YAuGe (P63mc, no. 186)
functional: PBE0
volume: 20.8 Å³ per atom
experiment: volume = 20.52 Å³/atom (diffraction)

K2NiF4-type distrontium ruthenate
functional: PBE0
volume: 13.6 Å³ per atom
experiment: volume = 13.75 Å³/atom (diffraction)

hcp terbium
functional: r2SCAN+rVV10
volume: 32.3 Å³ per atom
experiment: volume = 32.13 Å³/atom (diffraction)

RbY(TeO3)2 (Pnma, no. 62)
functional: PBE
volume: 19.5 Å³ per atom
experiment: volume = 17.90 Å³/atom (298 K, diffraction)